A neutral Pt monovacancy (V_{Pt}) in Rb2PtH4 (P4_2/mnm) (56-atom cell) was studied in DSH, where its theoretical widest gap in the density of states around E_F equals 4.972 eV and its theoretical highest occupied to lowest unoccupied eigenvalue gap equals 4.972 eV. Within DD-r2SCANH, Te substituting for Ge (Te_{Ge}) in MgAgAs-type TiPtGe (12.5% Te) (remark: doubtful: the moment doesn't fit the electron count, so bands are partly filled on this k-mesh) is found to have a theoretical widest gap in the density of states around E_F of 1.122 eV, a theoretical highest occupied to lowest unoccupied eigenvalue gap of 0.000 eV, a net μ_spin per cell of 0.501 μ_B and a largest single-site spin moment (m_max) of 0.076 μ_B. Within HLE17, RbH2SeI (Pmma) is found to have a theoretical widest gap in the density of states around E_F of 4.626 eV and a theoretical highest occupied to lowest unoccupied eigenvalue gap of 4.626 eV. Within r2SCAN+D3(BJ), a neutral Te-on-Mo antisite (next to 1 S, 3 Se and 2 Te) in Mo4S2Se5Te (Pm) (24-atom cell) is found to have a theoretical widest gap in the density of states around E_F of 0.256 eV and a theoretical highest occupied to lowest unoccupied eigenvalue gap of 0.256 eV. In the lab, ZnTiO3 (R-3) shows a band gap of 3.1 eV. ilmenite-type ZnTiO3 (R-3) was studied in WC, where its theoretical widest gap in the density of states around E_F equals 3.118 eV and its theoretical highest occupied to lowest unoccupied eigenvalue gap equals 3.118 eV. Sb substituting for P (site 3 of 4) in In4Al3P4As3 (Cm) (1 in 12) was studied in LDA, where its theoretical widest gap in the density of states around E_F equals 0.568 eV and its theoretical highest occupied to lowest unoccupied eigenvalue gap equals 0.568 eV. A neutral Pd monovacancy (V_{Pd}) in PdSnSe3 (C2/m) (30-atom cell) was studied in LDA (remark: doubtful: the moment doesn't fit the electron count, so bands are partly filled on this k-mesh), where its theoretical widest gap in the density of states around E_F equals 0.421 eV and its theoretical highest occupied to lowest unoccupied eigenvalue gap equals 0.000 eV. Sc4InAl2N7 (R-3m) was studied in r2SCAN0, where its theoretical widest gap in the density of states around E_F equals 2.816 eV and its theoretical highest occupied to lowest unoccupied eigenvalue gap equals 2.816 eV. Ba5Co5O14 (P-3m1) was studied in HSE06 (remark: doubtful), where its theoretical widest gap in the density of states around E_F equals 2.108 eV. A neutral La-on-Ag antisite in BaLaAgS3 (C2/m) (36-atom cell) was studied in r2SCAN (remark: doubtful: the moment doesn't fit the electron count, so bands are partly filled on this k-mesh), where its theoretical widest gap in the density of states around E_F equals 1.640 eV and its theoretical highest occupied to lowest unoccupied eigenvalue gap equals 0.000 eV. ordered Cs1.5Rb0.5AgP (Pm) was studied in PBEsol, where its theoretical widest gap in the density of states around E_F equals 0.910 eV and its theoretical highest occupied to lowest unoccupied eigenvalue gap equals 0.910 eV. As measured, undoped LaGaO3 (orthorhombic perovskite, Pnma) has a band gap of 4.4 eV. Within DD-PBE0, Eu substituting for La in rhombohedral LaGaO3 (R-3c) (12.5% Eu) is found to have a theoretical widest gap in the density of states around E_F of 3.452 eV, a theoretical highest occupied to lowest unoccupied eigenvalue gap of 2.273 eV, a net μ_spin per cell of 6 μ_B and a largest single-site spin moment (m_max) of 5.927 μ_B. Gd2Nb2PO7 (P1) (close pair) was studied in HISS, where its theoretical widest gap in the density of states around E_F equals 2.217 eV, its theoretical highest occupied to lowest unoccupied eigenvalue gap equals 2.217 eV, its net μ_spin per cell equals 28 μ_B and its largest single-site spin moment (m_max) equals 6.947 μ_B. Within HSE06, a neutral Zn interstitial (Zn_{i}) in ordered Hg0.2Zn0.8S0.2Te0.8 (Cm) (30-atom cell) is found to have a theoretical widest gap in the density of states around E_F of 1.040 eV and a theoretical highest occupied to lowest unoccupied eigenvalue gap of 1.040 eV. Experimentally, undoped RuAl2 (Fddd) has a band gap of 0.3 eV (polycrystal, 95% dense, Arrhenius fit of resistivity above 500 K). Within HSE06, Na substituting for Al (Na_{Al}) in RuAl2 (Fddd) (3.12% Na) is found to have a theoretical widest gap in the density of states around E_F of 0.430 eV and a theoretical highest occupied to lowest unoccupied eigenvalue gap of 0.000 eV. Mn substituting for Fe (Mn_{Fe}) in ordered K1.5Na0.5FeO4 (P-3m1) (1 in 4) was studied in HSE06 (remark: doubtful), where its theoretical widest gap in the density of states around E_F equals 2.204 eV.